DFT results

Within r²SCAN+rVV10, C15H19NO3S (P-1, #2) is found to have a volume of 8.6 Å³/atom. Within r²SCAN, CuMg2Zn (Cmcm, #63) is found to have a volume of 16.5 Å³/atom. Co2MgTi2 (P4/mbm, #127) was studied in r²SCAN, where its volume equals 14.4 Å³/atom. Within r²SCAN, ordered W0.25Mo0.75 (C2/m, #12) is found to have a volume of 15.7 Å³/atom. Co3SiZr4 (Pm, #6) was studied in r²SCAN, where its volume equals 16.9 Å³/atom. BaSn3 (P6_3/mmc, #194) was studied in r²SCAN, where its volume equals 32.3 Å³/atom. Experiment gives it a volume of 30.93 Å³/atom (120 K, diffraction). CrRb4S4 (P4_2/nmc, #137) was studied in r²SCAN+rVV10, where its volume equals 31.5 Å³/atom. CuAu6 (R-3m) was studied in r²SCAN, where its volume equals 16.9 Å³/atom. Within r²SCAN, CdCeO8Pa2 (I-4m2, #119) is found to have a volume of 13.1 Å³/atom. Ag4Cu3F12Rb (Im-3, #204) was studied in r²SCAN, where its volume equals 14.6 Å³/atom. MnRh5Al4 (P4/mmm) was studied in r²SCAN, where its volume equals 13.4 Å³/atom. C6H5BrN2O2 (Pna21) was studied in r²SCAN+rVV10, where its volume equals 10.8 Å³/atom. In experiments on C6H5BrN2O2 (Pna21), the volume is 11.49 Å³/atom (296 K, diffraction). FrSbS2 (C2/c) was studied in r²SCAN+rVV10, where its volume equals 37.1 Å³/atom. CoNi3 (Cmmm, #65) was studied in r²SCAN, where its volume equals 10.6 Å³/atom. Ir6La12Rh (R-3, #148) was studied in r²SCAN, where its volume equals 30.6 Å³/atom. Within r²SCAN+rVV10, LaNpS4Tl2 (P2/m, #10) is found to have a volume of 28.0 Å³/atom. Within r²SCAN+rVV10, AgAsBr6K2 (R-3, #148) is found to have a volume of 30.1 Å³/atom. Within r²SCAN, CuF6HPb (P-1, #2) is found to have a volume of 12.6 Å³/atom. Co3(AsO4)2·8H2O (C2/m, #12) was studied in r²SCAN+U+rVV10, where its volume equals 8.2 Å³/atom. Within r²SCAN, Ag2In3Sc3 (P-62m, #189) is found to have a volume of 21.4 Å³/atom. Ni3RhSb4Sr2 (P-4m2, #115) was studied in r²SCAN, where its volume equals 21.0 Å³/atom. Within r²SCAN, CaF6Pt (R-3, #148) is found to have a volume of 14.7 Å³/atom. Experimentally, it has a volume of 14.64 Å³/atom (diffraction). Within r²SCAN, Ba2FO3Rh (P4/nmm, #129) is found to have a volume of 16.1 Å³/atom. BaMn2O8P2 (I4_1/acd, #142) was studied in r²SCAN+U, where its volume equals 12.2 Å³/atom.